DFT results

r²SCAN+D3 run on Tl2Hg3Se4 (C2/c) finished: ΔE_f = -0.3 eV/atom
r2SCAN run on bismuth oxyselenide (Bi2O2Se) (I4/mmm) finished: ΔE_f = -1.0 eV/atom [expt.: formation enthalpy = -438 kJ/mol (give or take 0.035, at 298 K, from decomposition pressures)]
HSE06 run on yttrium platinum antimonide (YPtSb) (F-43m) finished: ΔE_f = -1.4 eV/atom
r²SCAN+rVV10, corrected for spin-orbit coupling run on calcium stannate (CaSnO3) (Pnma) finished: ΔE_f = -2.6 eV/atom
RPBE run on LiCrGe2O6 pyroxene finished: ΔE_f = -1.7 eV/atom
PBEsol run on Ca2AlNbO6 (P2_1/c) finished: ΔE_f = -3.1 eV/atom
PBEsol run on MnP-type palladium monogermanide finished: ΔE_f = -0.5 eV/atom
AM05 run on Rb3Sb2Br9 (P-3m1) finished: ΔE_f = -1.1 eV/atom
PBE run on monazite europium phosphate finished: ΔE_f = -2.7 eV/atom [expt.: formation enthalpy = -1870 kJ/mol (powder, 298 K, oxide melt solution calorimetry)]
PET-OMat (a learned potential that was trained on PBE), at its own relaxed structure and not DFT's run on hexagonal Pd2Ge (P-62m) finished: ΔE_f = -0.5 eV/atom
PBEsol run on zinc-blende ZnSe (F-43m) finished: ΔE_f = -0.7 eV/atom [expt.: formation enthalpy = -39.1 kcal/mol (stilleite, 298 K)]
PET-MAD (a learned potential that was trained on r²SCAN), at its own relaxed structure and not DFT's run on B33 ZrPd finished: ΔE_f = -0.7 eV/atom [expt.: ZrPd (Cm): formation enthalpy = -122.6 kJ/mol (high-temperature mixing calorimetry at 1400 K)]
r²SCAN+rVV10, corrected for spin-orbit coupling run on Ta2AlC MAX phase finished: ΔE_f = -0.6 eV/atom
HSE06+D3 run on Cs2Ba3(P2O7)2 (P2_12_12_1) finished: ΔE_f = -2.8 eV/atom
MACE-MPA-0 (a learned potential that was trained on PBE), at its own relaxed structure and not DFT's run on α-lithium nitride finished: ΔE_f = -0.4 eV/atom [expt.: formation enthalpy = -164.6 kJ/mol (298 K)]
BLYP run on inverse Heusler Fe2CoSi (F-43m) finished: ΔE_f = -0.2 eV/atom